Computed values

1. (001)-oriented cubic TaC surface, 4.4 Å thin film: rev-vdW-DF2 workfunction 3.6 eV; vs lab value: work function = 4.3 eV ((001) face, experiment quoted from Aizawa)
2. Hf2Ni2Ga in P4/mbm, (100) surface, 10.3 Å film: PBEsol workfunction 3.8 eV
3. (110)-oriented Mg5Ni surface in P4/mmm, #123, 4.4 Å thin film: r²SCAN workfunction 3.5 eV
4. Hf3VSe6Te2 in Pm, #6, free-standing 2D crystal, layer number N = 1: r²SCAN workfunction 5.6 eV
5. (100)-oriented Hf2Si surface in I4/mcm, #140, 9.8 Å thin film: r²SCAN workfunction 2.9 eV
6. (010)-oriented Pd2Ni3GeSi3 surface in Amm2, #38, 21.5 Å thin film: r²SCAN workfunction 4.8 eV
7. L12 FePd3 in Pm-3m, (311) surface, 6.9 Å film: PBEsol workfunction 4.9 eV
8. VPdTe4, free-standing 2D crystal: PBEsol (remark: doubtful) workfunction 4.5 eV
9. Rh5Al in Cmmm, (100) surface, 11.3 Å film: LDA workfunction 5.1 eV
10. Ba3Ga2, thin film exposing the (110) face, ~12 Å thick, outermost Ba replaced by Ca: r²SCAN workfunction 2.5 eV
11. Ga3NAsSb in Imm2, (010) surface, 5.9 Å film: HSE06 (remark: doubtful) workfunction 4.2 eV
12. BaAg2Ge2, thin film exposing the (100) face, ~9 Å thick, outermost Ag replaced by Cd: r²SCAN workfunction 3.5 eV
13. BaIn3Bi, thin film exposing the (100) face, ~7 Å thick, outermost In replaced by Ga: SOGGA workfunction 3.2 eV
14. (110)-oriented AuGa surface in Pnma, #62, 7.8 Å thin film: SG4 workfunction 4.3 eV
15. (001)-oriented ordered Ta0.2Nb0.8 surface in I4/m, #87, 6.5 Å thin film: r2SCAN+D3(BJ)-ATM workfunction 3.6 eV
16. WVO4 in I41md, (110) surface, 7.1 Å film: PBEsol workfunction 5.1 eV